formula; space group; method; result; expt.
Rb5Te2I2; No. 64; r2SCAN+rVV10; "sizes of spin moments (with spin-orbit coupling, Te) 0.33 μB; net spin moment (with spin-orbit coupling) 0.97 μB per formula unit"; -
Bi2Mg6AsN; No. 225; r2SCAN + SOC; "valence split off energy 1.38 eV; valence spin splitting 0.00 meV; valence spin splitting coefficient α 0.00 eV Å; conduction spin splitting 0.00 meV; conduction spin splitting coefficient α 0.00 eV Å"; -
InS; No. 160; HSE; "calculated least direct gap 1.66 eV; calculated band gap with spin-orbit coupling 1.66 eV"; InS (orthorhombic, Pnnm): smallest direct gap 2.58 eV (single crystal, 10 K, optical absorption), band gap 2.11 eV (single crystal, 10 K, optical absorption)
Zn2Y2Ca; No. 127; r²SCAN; "interband ε2 (0.5 eV) 83; interband ε2 (0.75 eV) 52; interband ε2 (1 eV) 33; interband ε2 (1.25 eV) 29; interband ε2 (1.5 eV) 20; interband ε2 (2 eV) 10"; -
Sn3CaS4; No. 65; r²SCAN; "mean Bader basin volume (Ca) 13.6 Å³; mean Bader basin volume (Sn) 22.4 Å³; mean Bader basin volume (S) 28.6 Å³"; -
AlRuCoFe; No. 216; r²SCAN; bulk modulus 206 GPa; -
C14H12ClN5; No. 2; r2SCAN+rVV10; "hole mass (at 8° from [1−10]) 11 m_e; hole mass (at 8° from [110]) 19 m_e"; -
TiCuBi2O6; No. 14; r²SCAN; mean electron effective mass 18.00 m_e; -
Al2AgLaSi; No. 107; r²SCAN; "mean Bader basin volume (La) 22.6 Å³; mean Bader basin volume (Ag) 28.1 Å³; mean Bader basin volume (Al) 11.3 Å³; mean Bader basin volume (Si) 27.6 Å³"; -
Pd8LaBaB2; No. 191; r²SCAN; resistivity times mean free path along worst axis 36.5 ×10⁻¹⁶ Ω m²; -
C15H10Br2N2O2; P-1; r2SCAN+rVV10 shifted to the HSE06 gap; "refractive index at 589 nm (at 16° from a) 1.58; refractive index at 589 nm (at 32° from b) 2.02; refractive index at 589 nm (at 28° from c) 2.46"; -
NaCuTiSeS2; Cmcm; r²SCAN; "mean Bader basin volume (Na) 9.7 Å³; mean Bader basin volume (Cu) 12.3 Å³; mean Bader basin volume (Ti) 9.4 Å³; mean Bader basin volume (Se) 28.1 Å³; mean Bader basin volume (S) 27.8 Å³"; -
TiF4; P-1; r2SCAN + SOC; "valence spin splitting 0.00 meV; valence spin splitting coefficient α 0.00 eV Å; conduction spin splitting 0.00 meV; conduction spin splitting coefficient α 0.00 eV Å"; -
KZn4(PO4)3; Pccn; r²SCAN; mean electron effective mass 0.50 m_e; -
AuCu2Ca5; No. 140; r²SCAN; "states at the Fermi level per eV per atom of its element (Ca 3d) 0.46; states at the Fermi level per eV per atom of its element (Cu 3d) 0.049; states at the Fermi level per eV per atom of its element (Au 5d) 0.037"; -
Al12GaMg16; No. 8; r²SCAN; volume 19.5 Å³/atom; -
LaNiAgP2; P4/nmm; r²SCAN; "field gradient Vzz (La) 2.12 ×10²¹ V/m²; field gradient's asymmetry (La) 0.00; quadrupole coupling size (La) 10.6 MHz; highest NQR line (La) 2.26 MHz; field gradient Vzz (Ni) -1.35 ×10²¹ V/m²; field gradient's asymmetry (Ni) 0.00"; -
Ca8IrIn2; C2/m; r²SCAN; "mean Bader charge (Ca) 1.20 e; mean Bader charge (Ir) -3.70 e; mean Bader charge (In) -2.93 e"; -
Ca2MnTcN4; Pmmn; r²SCAN; "field gradient Vzz (Ca) -2.62 ×10²¹ V/m²; field gradient's asymmetry (Ca) 0.25; quadrupole coupling size (Ca) 2.58 MHz; highest NQR line (Ca) 0.549 MHz; field gradient Vzz (Mn) -1.92 ×10²¹ V/m²; field gradient's asymmetry (Mn) 0.20"; -
Y2Cu2O2TeS; P4mm; r2SCAN shifted to the HSE06 gap; "refractive index at long wavelengths 2.67; electronic permittivity 7.14; refractive index at 589 nm 2.91; birefringence at long wavelengths 0.083; birefringence at 589 nm 0.156; onset of direct absorption at 1 per μm 2.25 eV"; -
Y2ScCu3Ga4; P-4m2; r²SCAN; "width of hyperbolic range 0.00 eV; mean interband ε2 from 800 to 2500 nm 36"; -
Np2LiKCl8; No. 2; r2SCAN+U; site moments (Np) 3.68 μB; -
CaY2Ni9; R3m; r²SCAN; "plasma frequency 2.91 eV; rms Fermi velocity 2.52 ×10⁵ m/s; resistivity times mean free path 15.9 ×10⁻¹⁶ Ω m²; lowest plasma frequency 2.51 eV; highest plasma frequency 3.08 eV; resistivity times mean free path along best axis 14.6 ×10⁻¹⁶ Ω m²"; -
Ti6PtBi2; P-62m; r²SCAN; "mean Bader basin volume (Ti) 13.2 Å³; mean Bader basin volume (Pt) 28.6 Å³; mean Bader basin volume (Bi) 31.8 Å³"; -